Calculated properties

crystal & space group & case & functional & remark & result & measured \\
\hline
BiSbSe$_3$ & - & 2D sheet, +4% in-plane biaxial strain & rev-vdW-DF2 & doubtful & ionization potential 6.2 eV & - \\
In$_2$BAsSb$_2$ & P3m1, no. 156 & - & PET-OMat-S (machine-learned potential) & - & bulk modulus K 48 GPa & - \\
GeSi7 & Cm & started as Cm & DFT-r2SCAN & doubtful: it includes the strain energy of another functional's geometry & formation energy per atom 0.0 eV/atom & - \\
KYNb$_2$O$_6$ & P4/mmm, no. 123 & - & WC & - & DOS within ~0.2 eV of E$_F$ 0.304 states/eV per atom & - \\
BaMnAu2 & P4/mmm & - & SevenNet-0 (machine-learned potential) & - & elastic stiffness coefficient c$_{44}$ 8.42 GPa; polycrystalline Poisson's ratio ν (Hill average) 0.400; polycrystalline longitudinal sound velocity 2.557 km/s; v$_t$ (polycrystal) 1.043 km/s; Debye characteristic temperature from elastic data 121.0 K & - \\
TaW$_6$ & I4/mmm, no. 139 & -0.75% (001) biaxial strain & DFT-PBE & - & energy relative to the unstrained structure 3.161 meV atom⁻¹; mean biaxial stress (tension positive) -4.133 GPa & - \\
Na2CuInP2 & P-4m2 & - & MS2 & - & m$_e$* 0.10 mₑ & - \\
2H-silicon carbide & - & input structure: wurtzite (B4) & DFT-PBEsol & - & cell parameter a 3.081 angstrom; c-axis length 5.057 angstrom; crystal density 3.202 g/cm³; average distance from each atom to its closest neighbor 1.887 angstrom; shortest Si–X distance (X any atom) 1.887 angstrom & a = 3.08, c = 5.05 Å (2H (wurtzite)), density 3.214 g/cm³ (2H, 293 K) \\
CrTi$_6$C$_4$Al & P$\bar{6}$m2, no. 187 & +0.5% (0001) biaxial strain & MACE-MPA-0 (machine-learned potential) & - & energy relative to the unstrained structure 0.775 meV atom⁻¹; mean biaxial stress (tension positive) 1.966 GPa & - \\
Sr2Ca2As2O & Cmm2 & +2% biaxial strain in the (100) plane, other dimensions held & DFT-r2SCAN & - & computed bandgap 1.7 eV & - \\
In$_2$GaYN$_4$ & Cm, no. 8 & - & PBE0@PBE & - & computed lowest direct bandgap 1.970 eV & - \\
IrRhCo8 & P3m1 & -1.5% biaxial strain in the (0001) plane & DFT-PBE & - & DOS within ~0.2 eV of E$_F$ 1.060 states/eV per atom; spin polarization ratio near the Fermi energy -34.10 %; highest spin moment of any atom 1.762 μ_B; energy relative to the unstrained structure 8.849 meV atom⁻¹; mean biaxial stress (tension positive) -8.010 GPa & - \\
magnesium germanium nitride & P3m1, no. 156 & - & PBE+D3 & - & cell volume per atom 12 Å^3/atom & - \\
L12 ScGa$_3$ & - & - & DFT-PBEsol & - & cell parameter a 4.046 angstrom; crystal density 6.373 g/cm³; average distance from each atom to its closest neighbor 2.861 angstrom & a = 4.095 Å (AuCu3 type) \\
WMoSe$_4$ & P2$_1$/m, no. 11 & - & DFT (LDA) & - & computed bandgap 0.0 eV & Mo0.5W0.5Se2 (monolayer, P63/mmc): optical gap 1.65 eV (monolayer, 12 K, photoluminescence) \\
P$_2$Te$_3$ & Pnma, no. 62 & -2% (100) biaxial strain & PBE+D3(BJ) & - & cell volume per atom 25 Å^3/atom & - \\
zirconium disulfide & - & 2D sheet, uniaxial strain ε$_{xx}$ = +1.5%, x ∥ shortest lattice vector & DFT-r2SCAN & - & ionization potential 6.8 eV & - \\
LiPtGa2 & Fm-3m & - & DFT-r2SCAN & - & formation energy per atom -0.7 eV/atom & - \\
Hf$_2$NbCN$_2$ & P$\bar{3}$m1, no. 164 & - & SevenNet-0 (machine-learned potential) & - & cell volume per atom 12 Å^3/atom & - \\
In7AlN8 & P-42m & - & PBE+D3(BJ) & - & formation energy per atom -0.3 eV/atom & - \\
InFeO$_3$ & P6$_3$/mmc, no. 194 & - & DFT-PBEsol & - & cell volume per atom 11 Å^3/atom & volume 11.67 Å³/atom (296 K, diffraction) \\
InGaAlP$_3$ & Cm, no. 8 & - & GFN1-xTB (tight binding) & - & bulk modulus K 72 GPa & - \\
Tl$_2$FeO$_2$ & Ibam, no. 72 & - & PBE+U & - & cell volume per atom 22 Å^3/atom & - \\
LaScFe$_2$O$_6$ & R32, no. 155 & - & DFT-PBE & - & net spin moment 0.6 Bohr magnetons per atom & - \\
PtIrSi & Pm, no. 6 & - & MACE-MPA-0 (machine-learned potential) & - & Hill shear modulus 42.89 GPa; Hill-averaged Young's modulus 121.1 GPa; polycrystalline Poisson's ratio ν (Hill average) 0.411; polycrystalline longitudinal sound velocity 4.229 km/s; v$_t$ (polycrystal) 1.640 km/s; Debye characteristic temperature from elastic data 227.4 K & - \\
Cr$_3$Ru$_3$P$_2$ & Pm, no. 6 & - & PET-OMat-S (machine-learned potential) & - & Hill shear modulus 82.12 GPa; Hill-averaged Young's modulus 219.0 GPa; polycrystalline Poisson's ratio ν (Hill average) 0.334; polycrystalline longitudinal sound velocity 6.237 km/s; v$_t$ (polycrystal) 3.117 km/s; Debye characteristic temperature from elastic data 445.1 K & - \\
cadmium sulphide & Fm$\bar{3}$m, no. 225 & in the unit cell of MnS & DFT-PBEsol & - & average distance from each atom to its closest neighbor 2.481 angstrom; mean distance d$_{avg}$ of the 6 nearest atoms from the Cd site 2.481 angstrom & - \\
ScCu$_2$InO$_4$ & C2/m, no. 12 & - & PBEsol+U & - & cell volume per atom 13 Å^3/atom & - \\
2H-silver & - & -1.2% (0001) biaxial strain & DFT-r2SCAN & doubtful & energy relative to the unstrained structure 3.002 meV atom⁻¹ & - \\
VMoN$_2$ & R$\bar{3}$m, no. 166 & - & PET-OMat-S (machine-learned potential) & - & frequency of the lowest Γ-point optical mode (negative values denote imaginary frequencies) 98.15 cm-1 & - \\
CrMnSe2 & P4/mmm & - & WC & - & net spin moment 2.1 Bohr magnetons per atom & - \\
Hf2Ta3C5 & C2/m & - & AM05 & doubtful: it includes the strain energy of another functional's geometry & formation energy per atom -0.8 eV/atom & - \\